Calculated properties

Compound, Space group, System, Theory, Remark, net magnetic moment μ [Bohr magnetons per atom], experiment
strontium iron oxide (Sr3Fe2O5), Immm, under biaxial strain of -0.5% in the (001) plane, LDA, doubtful, 0.50, -
tantalum chromium nitride (Ta2CrN3), P-62m, -, PBEsol, -, 0.25, -
PtNi5, Cmmm, +2% uniaxial strain along [001], WC, -, 0.60, -
BaMn2As2, I4/mmm, spins alternating (001) planes, AM05, -, 0.00, -
CoNiCuSn intermetallic, P21/m, -, vdW-DF-cx, -, 0.31, -
MnFeCoSn intermetallic, F-43m, lattice parameters set to MnFeCoGa values, optB88-vdW, -, 1.01, "unstrained MnFeCoSn (alloy, F-43m): saturation moment per atom 1.01 μB (SQUID magnetometry)"
Pd2Ni5 intermetallic, R-3m, ferromagnetic, r2SCAN, -, 0.63, -
calcium ruthenium oxide (Ca2RuO4), Cmce, under biaxial strain of +2% in the (001) plane, LDA, -, 0.15, -